| Crystal | Symmetry | System | Method | Result | measured |
|---|---|---|---|---|---|
| tetragonal CaZnF4 | P4/mmm | - | DFT (LDA) | volume 11.1 Å³ per atom | CaZnF4 (I41/a): volume 13.00 Å³/atom (diffraction) |
| tetragonal ordered InP0.5As0.5 | I-42d | +0.5% axial strain in the [001] direction | r2SCAN+D4 | volume 26.8 Å³ per atom | - |
| cubic Ta | Im-3m | - | DFT-PBEsol | D_calc 17.04 g/cm3; nearest-neighbor distance averaged over all atoms 2.840 Å; lattice constant a 3.279 Å; average of the 8 shortest interatomic distances from the Ta site 2.840 Å | density 16.4 g/cm³ (298 K), a = 3.302 Å (bcc) |
| SnZrS4 | - | sheet | DFT (LDA) | electron affinity (EA) 5.53 eV | - |